Calculated properties

Compound, Space group, Case, Method, Remark, V/N [Å3/atom], measured
LiAgIn2Se4, Ama2, -, PBEsol, -, 26.7, -
C18H10Cl2O2S2, P-1, pressure: 4 GPa, PET-MAD-S 1.6+D3(BJ) (machine-learned potential), -, 9.3, "C18H10Cl2O2S2 (P-1) at ambient pressure: volume = 11.20 Å³/atom (130 K, diffraction)"
Na3CrO4, I-42m, -, r2SCAN, -, 14.6, -
RuPtCoAl3, P4mm, -, PET-OMat-S (machine-learned potential), -, 13.3, -
C6H5BrN2, P-1, -, LDA, -, 11.3, -
CoNiAl6, P-6m2, -, r2SCAN, -, 13.9, -
LaSH, P-6m2, at 6 GPa, LDA, -, 16.3, -
Sr2AlNbO6, Fm-3m, -, LDA, -, 11.4, -
ordered Mg0.5Hg0.5S0.25Se0.75, R3m, -, PBEsol, -, 26.6, -
PbSiAs2, I-42d, -, PET-MAD-S 1.6 (machine-learned potential), -, 25.5, -
SrP6, Pm-3m, -, PBEsol, -, 26.1, -
Pb4CdTe5, I4/mmm, -1% biaxial strain in the (001) plane, GFN1-xTB (tight binding), -, 29.4, -
SnPtO4, P2/m, -, r2SCAN, -, 11.6, -
ordered HgSnS0.5Te1.5, Pmmm, -, GAM, -, 32.1, -
Ti3NbAl8, Cm, -1% uniaxial strain along [010], r2SCAN, -, 15.7, -
Y2C electride, R-3m, -, PBEsol, -, 22.2, volume = 22.71 Å³/atom (diffraction)
Ni4In3, I4/mmm, -, SOGGA11, -, 16.7, -
Cs2LiCrH6, P-3m1, spins alternating (10-11) planes, r2SCAN, -, 16.9, -
Fe2AlSe2, I4/mmm, -, PET-OMat-S (machine-learned potential), -, 17.7, -
MgZn5O6, C222, biaxially strained by -1.6% in the (010) plane, PBEsol, -, 11.7, -
AsH3, Ama2, -, LDA, doubtful: it relaxed to a cell whose proportions differ from the given one's by over 8%, 12.6, -
TiAgGa, P63/mmc, biaxially strained by +0.5% in the (0001) plane, r2SCAN, -, 16.4, -
Hf3Zr2TiCu6, Cmm2, -, PET-MAD-S 1.6 (machine-learned potential), -, 16.5, -
V4Co5Sb5, I-4, -, r2SCAN, -, 16.7, -
W4GeC2As, P-6m2, -, PBEsol, -, 13.2, -
CsY2TlSe4, P-6m2, -, HSE06, -, 30.8, -
wurtzite BeO, P63mc, -, PBEsol, -, 6.9, volume = 6.90 Å³/atom (diffraction)
LuNiPd3In, R3m, -, PET-OMat-S (machine-learned potential), -, 17.1, -
Nb2MoCu, P4/mmm, -, LDA, -, 15.2, -
Pt2CuAl4, C2/m, -, HSE06, -, 14.5, -
BaCuSO, Pmmm, uniaxial [001] strain of -0.75%, r²SCAN+D3(BJ)-ATM, -, 19.9, -
Zr2IrNi3Si4, P-4m2, biaxially strained by +0.5% in the (001) plane, PBEsol, -, 13.9, -